- Zr$_{3}$CuZn$_{2}$ (space group P4/mmm, No. 123): WC density of states within about 0.2 eV of the Fermi level 0.875 states/eV per atom
- BaOsO3 (space group Pm-3m), at 4 GPa: r2SCAN lowest optical phonon at the zone centre (negative if imaginary) 133.3 cm⁻¹
- Zr$_{2}$Ta$_{2}$CoIrSi$_{4}$ (space group C222, No. 21): PBEsol+DMFT largest lasting moment of a d shell in the paramagnet 0.419 μB, largest instantaneous moment of a d shell 1.450 μB, mass enhancement of the quasiparticles 1.178
- baddeleyite-type TaNO, -1% biaxial strain in the (001) plane: r2SCAN lowest optical phonon at the zone centre (negative if imaginary) 134.0 cm⁻¹, mean electronic relative permittivity 7.919, long-wavelength refractive index (mean over directions) 2.814
- NbZn (space group P4/mmm, No. 123): WC resistivity times mean free path, ρλ (in the basal plane) 7.418 10⁻¹⁶ Ω m², resistivity times mean free path, ρλ (along c) 21.56 10⁻¹⁶ Ω m²
- LaW$_{2}$Ge$_{2}$C (space group P4/mmm, No. 123): HSE06 density of states within about 0.4 eV of the Fermi level 0.301 states/eV per atom, highest zone-centre vibration of the computed cell 752.7 cm⁻¹
- Ca$_{8}$AgPd$_{3}$ (space group P422, No. 89): PBEsol elastic constant C33 44.15 GPa, elastic constant C44 11.88 GPa, Poisson's ratio (Hill average) 0.330, longitudinal speed of sound in a polycrystal 3.880 km/s, transverse speed of sound in a polycrystal 1.955 km/s, elastic Debye temperature 217.0 K
- Rh3Sn (space group I4/mmm), -3% biaxial strain in the (100) plane: HISS volume 14.3 Å³/atom
- MgS (space group R3m, No. 160), on the lattice of MgSe: r2SCAN mean distance to the nearest neighbour 2.570 Å, mean distance from the S site to its 4 nearest neighbours 2.572 Å
- CdAs$_{2}$ (space group Pna2$_{1}$, No. 33): PBEsol volume 27.0 Å³/atom
- NiAs-type IrSn, +1% biaxial strain in the (11-20) plane: r2SCAN (remark: without LO-TO splitting) top optical phonon 170 cm-1
- MgSiO$_{3}$ post-perovskite, +2% uniaxial strain along [010]: HSE06 theoretical band gap 6.81 eV; vs measured: unstrained MgSiO3 (enstatite, Pbca): band gap 8.8 eV (300 K, normal-incidence specular reflectance)
- Na$_{2}$PbCdCl$_{6}$ (space group R3, No. 146): vdW-DF-cx mean electron mass 0.85 m_e
- Sc2SiO5 (space group Cmc21): r2SCAN volume 11.5 Å³/atom
- ordered Ta$_{0.5}$Nb$_{0.5}$As$_{0.5}$P$_{0.5}$ (space group Pc, No. 7), +1.5% biaxial strain in the (010) plane: SOGGA energy relative to the unstrained cell 9.780 meV/atom, mean in-plane stress, positive in tension 6.483 GPa
- 3R-WS$_{2}$ (space group R3m, No. 160), +1.5% shear strain between [1-100] and [11-20]: PET-OMAD-S+D3(BJ) (machine-learned potential) (remark: without LO-TO splitting) top optical phonon 432 cm-1; vs measured: WS2 (P63/mmc): highest zone-centre phonon 438 cm⁻¹ (at 300 K, by infrared reflectance, on a pressed pellet)
- FrCs$_{3}$I$_{4}$ (space group Cmmm, No. 65): PET-MAD-S 1.6 (machine-learned potential) energy of formation -1.89 eV/atom
- MgTi$_{2}$W (space group P4/mmm, No. 123): SevenNet-0 (machine-learned potential) (remark: doubtful: it relaxed to a cell whose proportions differ from the given one's by over 8%) volume 17.6 Å³/atom
- Ba$_{2}$Pt$_{2}$SnSbGe$_{4}$ (space group Amm2, No. 38): PET-OMat-S (machine-learned potential) volume 24.1 Å³/atom
- ordered CdSn$_{0.5}$Si$_{0.5}$As$_{2}$ (space group I$\bar{4}$2m, No. 121): HSE12s volume 26.0 Å³/atom
- BiSbSeTe$_{2}$ (space group P2/m, No. 10): PBEsol0 (remark: doubtful: it includes the strain energy of another functional's geometry) energy of mixing from Sb2SeTe2 and Bi2SeTe2 in the R-3m structure 1.675 meV/atom
- TaNbCS$_{2}$ (space group C2/m, No. 12): r2SCAN (remark: doubtful: it includes the strain energy of another functional's geometry) energy of formation -1.08 eV/atom
- LaIr2Al2 (space group I4/mmm): r2SCAN volume 19.1 Å³/atom
- ordered Hg$_{0.5}$Zn$_{0.5}$S$_{0.25}$Se$_{0.75}$ (space group R3m, No. 160): r2SCAN lowest optical phonon at the zone centre (negative if imaginary) 15.84 cm⁻¹
- PbSbNO2 (space group Ima2): r2SCAN mean electron mass 1.07 m_e
- TaPd$_{2}$Ni (space group P4/mmm, No. 123): r2SCAN+SOC density of states within about 0.2 eV of the Fermi level 1.177 states/eV per atom, largest spin moment on one atom 0.299 μB, largest orbital moment on one atom, in size 0.087 μB
- Ti$_{4}$AlC$_{2}$S (space group P$\bar{6}$m2, No. 187): MACE-MPA-0 (machine-learned potential) bulk modulus 156 GPa
- CsTiO$_{6}$I (space group P312, No. 149), -1% biaxial strain in the (0001) plane: HLE17 theoretical smallest direct gap 2.393 eV
- CaSb2TiO6 (space group R3): r2SCAN density 4.657 g/cm³, mean distance to the nearest neighbour 1.980 Å, lattice constant a 5.840 Å, mean distance from Sb to its 3 nearest neighbours 2.014 Å
- In$_{7}$P$_{6}$As (space group R3m, No. 160): PBEsol shear modulus (Hill average) 31.39 GPa, Young's modulus (Hill average) 81.12 GPa, elastic constant C11 113.8 GPa, elastic constant C12 44.08 GPa, elastic constant C13 37.08 GPa
- MgScInSi (space group Pmmm, No. 47): HSE12s volume 19.6 Å³/atom
- SrAu$_{2}$AgAl$_{2}$ (space group P$\bar{3}$m1, No. 164): AM05 density of states within about 0.2 eV of the Fermi level 0.346 states/eV per atom